compound, space group, functional, remark, result, measured
monoclinic Cd₃TeO₆, -, HSE06, -, calculated Eg (direct) 2.44 eV; mass per unit volume 7.41 g cm⁻³; energy relative to the most stable decomposition products 26 meV atom⁻¹, -
BaSiO3, I41/a, HSE06, -, calculated Eg (direct) 4.19 eV; mass per unit volume 5.10 g cm⁻³; energy relative to the most stable decomposition products 361 meV atom⁻¹, "BaSiO3 (orthorhombic, P212121): density = 4.399 g/cm³ (298 K)"
alpha-Ca₂SiO₄, "P3̄m1, no. 164", HSE06, -, calculated Eg (direct) 5.59 eV, -
In₄AsP₃, "Amm2, no. 38", HSE06, -, calculated Eg (direct) 1.05 eV; mass per unit volume 4.94 g cm⁻³; energy relative to the most stable decomposition products 6 meV atom⁻¹, -
M-type GdTaO₄, -, HSE06, -, calculated Eg (direct) 5.90 eV, -
CdZnTe₂, "I4̄2d, no. 122", HSE06, -, calculated Eg (direct) 1.81 eV, -
YInS3, P21/m, HSE06, -, calculated Eg (direct) 3.03 eV, -
Rb₂Cd₅As₄, "Cmcm, no. 63", r2SCAN+rVV10, -, calculated Eg (direct) 0.18 eV, -
PtO₂, "P6₃mc, no. 186", HSE06+D3, -, calculated Eg (direct) 3.78 eV; calculated energy gap including spin-orbit interaction 3.22 eV; mass per unit volume 10.98 g cm⁻³; energy relative to the most stable decomposition products 86 meV atom⁻¹, "PtO2 (P-3m1): band gap = 1.8 eV (nanostructure, quoted from Jin et al.), density = 10.2 g/cm³"
ZnWO4, P2/c, HSE06, -, calculated Eg (direct) 4.56 eV; mass per unit volume 7.85 g cm⁻³; energy relative to the most stable decomposition products 15 meV atom⁻¹, density = 7.87 g/cm³
Ga₂SiTe, "I4̄2d, no. 122", HSEsol, -, calculated Eg (direct) 1.46 eV; calculated energy gap including spin-orbit interaction 1.17 eV; mass per unit volume 4.85 g cm⁻³; energy relative to the most stable decomposition products 29 meV atom⁻¹, -
MgNb₂O₆, "P4₂/mnm, no. 136", HSE06, -, calculated Eg (direct) 3.62 eV, "MgNb2O6 (Pbcn): optical gap = 4.2 eV (single crystal, 15 K, optical absorption edge)"
BiScO₃, "R3c, no. 161", HSE06, -, calculated Eg (direct) 4.49 eV; mass per unit volume 7.19 g cm⁻³; energy relative to the most stable decomposition products 37 meV atom⁻¹, -
half-Heusler ScPtSb, -, HSE06, -, calculated Eg (direct) 1.37 eV; mass per unit volume 9.44 g cm⁻³; energy relative to the most stable decomposition products -299 meV atom⁻¹, -
AgMgGaTe₃, "C222₁, no. 20", HSE06, -, calculated Eg (direct) 1.78 eV; calculated energy gap including spin-orbit interaction 1.55 eV, -
Na2Sn(C2O4)2, C2/c, HSE06, -, calculated Eg (direct) 4.14 eV; calculated energy gap including spin-orbit interaction 4.10 eV, -
Er₃ScS₆, "P2₁/m, no. 11", HSE06, 4f levels left out, calculated Eg (direct) 1.78 eV, -
Ga₃AlP₄, "I4̄2m, no. 121", HSE06, -, calculated Eg (direct) 2.29 eV, -
Zn₂Sn₂SbP₃, "P222₁, no. 17", r2SCAN, -, calculated Eg (direct) 0.37 eV, -
SrNb2O4, Pbcm, HSE06, -, calculated Eg (direct) 2.26 eV, -
TeO3, R-3c, HSE06, -, calculated Eg (direct) 2.66 eV; calculated energy gap including spin-orbit interaction 2.63 eV, "band gap = 3.25 eV (VF3-type rhombohedral (phase I, beta-TeO3), powder)"
petzite Ag₃AuTe₂, -, HSE06, -, calculated Eg (direct) 0.59 eV, "band gap = 0.58 eV (cubic petzite, powder, 300 K, UV-Vis-NIR diffuse reflectance)"
LuSnSbO₆, "P312, no. 149", HSE06, -, calculated Eg (direct) 4.93 eV; mass per unit volume 7.41 g cm⁻³; energy relative to the most stable decomposition products 18 meV atom⁻¹, -
SrVO₂(PO₄), "P2₁/c, no. 14", HSE06, -, calculated Eg (direct) 4.18 eV, -